Simulation summary

mTASK run on Pb₅SSe₄ (I4/m) finished: electron effective mass m* = 0.18 mₑ
r²SCAN run on lanthanum ferrite (Imma), +1.6% (001) biaxial strain finished: volume per atom = 12.5 A^3/atom; vs experimental value: unstrained LaFeO3 (Pnma): volume = 12.11 Å³/atom (diffraction)
r²SCAN run on NaLiBeGeSe₄ (I4̄), +1% strain along the [001] axis, no transverse cell relaxation finished: computed band gap = 2.44 eV
HSE run on TaNb (I4₁/amd) finished: computed band gap = 0.00 eV
DFT-LDA run on PbHg3S2Se2 (Fmm2) finished: orientationally averaged effective hole mass (harmonic average) = 0.959 mₑ
r²SCAN run on Ba₂HfTaO₆ (P4/mmm), -1% (110) biaxial strain finished: DOS within ~0.2 eV of E_F = 0.239 states/eV per atom, E(ε) − E(0) = 3.704 meV/atom, mean in-plane stress σ_∥ (positive = tensile) = -4.027 GPa
GGA-PBEsol run on Cu₂Ga₂SeTe₃ (Cm) (remark: doubtful: it relaxed to a cell whose proportions differ from the given one's by over 8%) finished: heat of formation = -0.27 eV atom⁻¹
GGA-PBEsol run on V11Ir (Immm) finished: DOS within ~0.4 eV of E_F = 1.220 states/eV per atom, polycrystalline shear modulus in the Voigt-Reuss-Hill approximation = 62.61 GPa, Young's modulus E in the Hill approximation = 171.4 GPa, VRH Poisson's ratio = 0.369, polycrystalline longitudinal sound velocity = 6.116 km s⁻¹, transverse acoustic velocity v_T in polycrystalline form = 2.790 km s⁻¹